First-principles data

At the HSE12s level, CdZn4S3Te2 [R3m] (at 1 GPa) (remark: without LO-TO splitting) shows an ω_max(Γ) of 340 cm^-1. At the r²SCAN level, monoclinic Zn₅MgS₄Te₂ [Cm] (remark: without LO-TO splitting) shows an ω_max(Γ) of 346 cm^-1. According to HSE, Ti3C2N [P-3m1] (remark: without LO-TO splitting) has an ω_max(Γ) of 729 cm^-1. At the r²SCAN+D3(BJ) level, 1T-HfSe2 [P-3m1] (-1% uniaxial strain along [0001]) (remark: without LO-TO splitting) shows an ω_max(Γ) of 223 cm^-1. According to r²SCAN, InGaP2 [Cm] (remark: without LO-TO splitting) has an ω_max(Γ) of 357 cm^-1. Experiment gives InGaP2 (alloy, F-43m) a highest zone-centre phonon of 372 cm⁻¹ (infrared transmission). According to HSE, NaSrInF6 [P312] (remark: doubtful: two programs disagree under PBEsol; without LO-TO splitting) has an ω_max(Γ) of 497 cm^-1. At the HSE level, akimotoite (MgSiO3) [R-3] (+2.25% shear strain between [11-20] and [0001]) (remark: without LO-TO splitting) shows an ω_max(Γ) of 814 cm^-1. Measurements on unstrained MgSiO3 (R-3) find a highest zone-centre phonon of 802 cm⁻¹ (powder, 293 K, Raman spectroscopy). At the PET-OMat-S (machine-learned potential) level, orthorhombic CoLuC₂ [Amm2] (+2.25% shear strain between [001] and [010]) (remark: without LO-TO splitting) shows an ω_max(Γ) of 1329 cm^-1.